DFT results

Crystal & Space group & System & Functional & Remark & Result & observed \\
\hline
Ag3Hg & Amm2 & - & r²SCAN & - & density 11.89 g/cm³; energy above competing phases 17 meV/atom; cohesive energy 2.25 eV/atom; states at Fermi level 0.27 per eV per atom & Ag3Hg (luanheite, hexagonal): density 12.5 g/cm³ \\
KRu4Ga2As2 & I4/mmm & - & r2SCAN+rVV10 & - & volume 17.5 Å³/atom & - \\
Lu5Co6Ni5 & R-3m, No. 166 & - & r²SCAN & the magnetic order is undecided & net magnetic moment 0.47 μB/atom & - \\
InBi & Cmcm, No. 63 & - & r2SCAN+rVV10 & - & formation energy 0.03 eV/atom & - \\
LiCuO2 & P-1 & - & r2SCAN+U+rVV10 & - & net magnetic moment 0.00 μB/atom & - \\
BiAsS3 & P2_1/c, No. 14 & - & r2SCAN+rVV10 & - & volume 24.3 Å³/atom & - \\
Hf2(CN2)N2(10-11) & P-3m1, No. 164 & - & HSE06, as a correction to r2SCAN+rVV10 & - & ionisation energy by HSE06 at the most stable face 6.19 eV; electron affinity by HSE06 2.62 eV & - \\
CdBeTe2 & Pna21 & carriers: holes & HSE06 with spin-orbit coupling where it matters, averaged at 300 K & - & mean hole mass in HSE06 0.50 mₑ & - \\
Sc3MoO7 & C222_1, No. 20 & - & r2SCAN+U & the magnetic order is undecided & net magnetic moment 0.09 μB/atom & - \\
Fe2TiSi & F-43m, No. 216 & - & r²SCAN & - & calculated band gap 0.00 eV & Fe2TiSi (full Heusler L2_1, Fm-3m): band gap 0.4 eV (film, 300 K, optical absorption) \\
SrCrF4 & I4/mcm & - & r2SCAN+rVV10 & - & density-of-states mass of the electrons 0.67 mₑ; density-of-states mass of the holes 16.10 mₑ; electrons' least distance to the next band, among the states near their edge 0.32 eV; electron mass in the lightest direction 1.12 mₑ; electron mass in the heaviest direction 1.12 mₑ; distance from the electrons' edge to the other spin's 0.09 eV & - \\
CaFeO3 & Pnma & - & r2SCAN+U & - & bulk modulus 172 GPa & - \\
Rb2TeO2F4 & I4/mmm, No. 139 & - & r2SCAN+rVV10 & - & net magnetic moment 0.00 μB/atom & - \\
Au2GeP3 & Pc, No. 7 & - & r²SCAN & - & formation energy -0.13 eV/atom & - \\
TiGe & Pnma, No. 62 & elements: metals & r²SCAN & - & energy of the cheapest swap of two unlike atoms 4.43 eV & - \\
BaLuGaO4 & Pnma, No. 62 & - & DD-r2SCANH with spin-orbit coupling & - & excess of the least direct gap over the band gap by DD-r2SCANH 0.00 eV & - \\
MnTiO4 & P2/c & - & r2SCAN+U & - & formation energy -2.54 eV/atom & - \\
Mg3IrO6 & R-3, No. 148 & - & HSE & - & calculated least direct gap 1.94 eV & - \\
Tl31Ga(P2O7)8 & P3 & no spin & r²SCAN & - & formation energy -1.79 eV/atom & - \\
Tm3YBi4 & Pm-3m, No. 221 & - & r²SCAN & 4f moments left out & net magnetic moment 0.00 μB/atom & - \\
K3GaSiO5 & Pna2_1, No. 33 & - & r²SCAN & - & formation energy -2.32 eV/atom & - \\
ordered MgTe0.08S0.92(001) & Immm, No. 71 & - & r²SCAN & - & surface energy 0.24 J/m2 & - \\
Cd2AlAsCl4 & I4_1/a, No. 88 & - & r2SCAN+rVV10 & - & calculated least direct gap 2.38 eV & - \\
CaSiTe3(10-14) & R-3, No. 148 & - & r2SCAN+rVV10 & - & work function 4.88 eV & - \\